DFT results

compound  space group  case  theory  remark  result  observed
tetragonal ordered W₀.₅Mo₀.₅O₃  P4cc  vanadium substitutional on W, site fraction 1/4  PBEsol  -  lattice parameter a 5.252 angstrom; c 7.970 angstrom; mean dopant–neighbour distance over the 5 closest atoms 1.830 angstrom; relative variation of the volume per atom 2.005 %  -
In₂GaSb₃Te₉  -  2D sheet  PBE  doubtful  ionisation energy 5.0 eV  -
tetragonal lithium iron nickel oxide Li₂FeNiO₄  I-4m2  -  LDA  -  largest on-site spin moment 2.147 Bohr magnetons  -
hcp Ru  P63/mmc  (0001) surface, 10.6 Å film  r²SCAN  -  D(E) averaged from about 0.2 eV below to about 0.2 eV above EF 1.081 states/eV per atom  -
tetragonal FeCoNi intermetallic  I4mm  -  PBE  -  lowest zone-center optical phonon frequency (negative if imaginary) 147.6 cm-1  -
monoclinic zinc tungstate  C2/c  2D sheet, 2 ML  optB86b-vdW  -  E_vac − E_CBM 4.4 eV  -
ordered In₀.₅Ga₀.₅S  -  neutral vacancy on the S sublattice (next to 3 In) in a sheet, calculated in a cell of 36 atoms  r2SCAN+D4  doubtful  E_vac − E_CBM 4.6 eV  -
tetragonal ordered Sn₀.₅Ge₀.₅Te  P4/mmm  (1 1 0) facet, 6.1 Å thin film  WC  -  ionisation energy 4.1 eV  -
Cs2SnBr2I4  I4/mmm  -  HSE06@PBE  -  calculated Eg 1.1 eV  Cs2SnBr2I4 (alloy, Fm-3m): band gap 1.4 eV (film, from diffuse reflectance spectra)
orthorhombic ordered Si₀.₇₅Ge₀.₂₅O₂  Cmmm  Bi substitutional on Si (site 2 of 2), site fraction 1/6  LDA  doubtful  net spin magnetisation per cell 0.351 Bohr magnetons; largest on-site spin moment 0.058 Bohr magnetons  -
tetragonal mercury barium copper oxide HgBa₂CuO₄  P4/mmm  Ag substitutional on Hg, site fraction 1/4  PBEsol  doubtful: it includes the strain energy of another functional's geometry  energy of substitution 0.4 eV  -
trigonal Ta₂Nb₂BC  P-3m1  -  rev-vdW-DF2  doubtful: it includes the strain energy of another functional's geometry  heat of formation -0.5 eV/atom  -